Calculated properties

According to DFT-PBEsol, the (11-20) surface of Ta2CN (P3m1) (6.5 Å film) has a D(E) averaged from about 0.2 eV below to about 0.2 eV above E$_{F}$ of 0.433 states/eV per atom.
At the DFT-PBE level, orthorhombic PtSi shows a D(E) averaged from about 0.2 eV below to about 0.2 eV above E$_{F}$ of 0.224 states/eV per atom.
At the DFT-PBE level, a (001) film of Ag (about 12 Å thick, with Au for the outermost Ag) shows a D(E) averaged from about 0.2 eV below to about 0.2 eV above E$_{F}$ of 0.255 states/eV per atom.
At the DFT (LDA) level, Heusler AlMn$_{2}$V (remark: doubtful) shows a D(E) averaged from about 0.2 eV below to about 0.2 eV above E$_{F}$ of 0.771 states/eV per atom, a mean Fermi velocity ⟨v$_{F}$⟩ of 2.120 10⁵ m/s, a spin polarisation of the electronic states near the Fermi level of -88.70 % and a largest local spin magnetic moment μ$_{spin}$ of 1.331 Bohr magnetons. Experimentally, it has an ordered moment of 1.5 μB (for Mn, give or take 0.3, by neutron diffraction).
According to DFT-PBE, a (001)-oriented TiGeSi surface (C2/c) (8.7 Å thick) has a D(E) averaged from about 0.2 eV below to about 0.2 eV above E$_{F}$ of 0.778 states/eV per atom.
According to vdW-DF-C09, a (100)-oriented CuNi surface (C2/m) (4.0 Å thick) has a D(E) averaged from about 0.2 eV below to about 0.2 eV above E$_{F}$ of 1.148 states/eV per atom, a spin polarisation of the electronic states near the Fermi level of -54.50 % and a largest local spin magnetic moment μ$_{spin}$ of 0.363 Bohr magnetons.
At the r2SCAN+SOC level, a (100) surface slab of GaPd$_{2}$Sb (thickness ≈ 7 Å, indices referred to the ordered cell, Bi substituted for the outermost Sb) shows a D(E) averaged from about 0.2 eV below to about 0.2 eV above E$_{F}$ of 0.406 states/eV per atom.
At the DFT-PBE level, a (010)-oriented ordered W$_{0.5}$Mo$_{0.5}$Ge$_{0.5}$Si$_{1.5}$ surface (Amm2) (9.1 Å thick) (remark: doubtful) shows a D(E) averaged from about 0.2 eV below to about 0.2 eV above E$_{F}$ of 0.497 states/eV per atom.